ordered Mg<sub>0.5</sub>Zn<sub>0.5</sub>Te (R3m, No. 160) by PBE0 => computed smallest direct gap 3.049 eV
WMo<sub>6</sub>C<sub>7</sub> (P-6m2, No. 187), P = 4 GPa by DFT (PBEsol) => change in volume -1.040 %
ScGa2AlO6 (R3), -0.5% uniaxial strain along [11-20] by DFT (PBE) => lattice constant a 5.095 Å, lattice constant c 13.60 Å, density 5.029 g/cm³, mean distance to the nearest neighbour 1.938 Å, shortest distance from O to its first shell of neighbours 1.901 Å, longest distance from O to its first shell of neighbours 2.209 Å
ordered Mg<sub>0.75</sub>Hg<sub>0.25</sub>O (Cmmm, No. 65) by DFT (PBE) (remark: doubtful) => static dielectric constant 24
LiCu3O2 (Pn-3m) by DFT-LDA (remark: doubtful: it includes the strain energy of another functional's geometry) => formation energy -0.6 eV/atom
NbMoPt6 (P-6m2), -2% uniaxial strain along [0001] by rev-vdW-DF2 => density of states within about 0.2 eV of the Fermi level 0.670 states/eV per atom, energy relative to the unstrained cell 6.913 meV/atom, uniaxial stress, positive in tension -7.160 GPa
NaH (Fm-3m), -1.2% uniaxial strain along [001] by DFT-LDA => volume 13 Å³/atom; vs experiment: unstrained NaH (Fm-3m): volume = 14.53 Å³/atom (diffraction)
In2GaAlN4 (P3m1), +1.6% biaxial strain in the (0001) plane by MACE-MPA-0 (machine-learned potential) => volume 14 Å³/atom
GdB12 (Fm-3m), +2% uniaxial strain along [110] by MACE-MPA-0 (machine-learned potential) => volume 8 Å³/atom
ordered W<sub>0.5</sub>Mo<sub>0.5</sub>O<sub>3</sub> (P42<sub>1</sub>2, No. 90) by DFT (PBEsol) => volume 13 Å³/atom
L21 Co<sub>2</sub>MnGa, P = 4 GPa by MACE-MPA-0 (machine-learned potential) => volume 12 Å³/atom
BaCaSn<sub>2</sub>O<sub>6</sub> (P4/mmm, No. 123) by r2SCAN meta-GGA => formation energy -2.4 eV/atom
TaVO<sub>4</sub> (Cmmm, No. 65) by PW91 => density of states within about 0.2 eV of the Fermi level 0.511 states/eV per atom, spin polarisation near the Fermi level 96.42 %, largest spin moment on one atom 1.782 μB
Hf<sub>3</sub>Ru<sub>2</sub>CoAs<sub>3</sub> (Amm2, No. 38), under biaxial strain of +1.5% in the (001) plane, other dimensions fixed by DFT (PBE) => density of states within about 0.2 eV of the Fermi level 0.514 states/eV per atom, energy relative to the unstrained cell 8.963 meV/atom, mean in-plane stress, positive in tension 6.061 GPa
W<sub>2</sub>MoSnS<sub>8</sub> (P-6m2, No. 187) by rev-vdW-DF2 => volume 19 Å³/atom
ordered Ge<sub>0.5</sub>Si<sub>2.5</sub>N<sub>4</sub> (R-3m, No. 166) by PBE+D3(BJ) => computed band gap 2.3 eV